GGA-PBEsol run on α-titanium [P63/mmc] finished: volume = 16.6 A^3/atom [measured: volume = 17.66 Å³/atom (diffraction)]
GGA-PBE run on HfTaNb2C4 [P-6m2], 2 + 2 superlattice finished: volume = 13.6 A^3/atom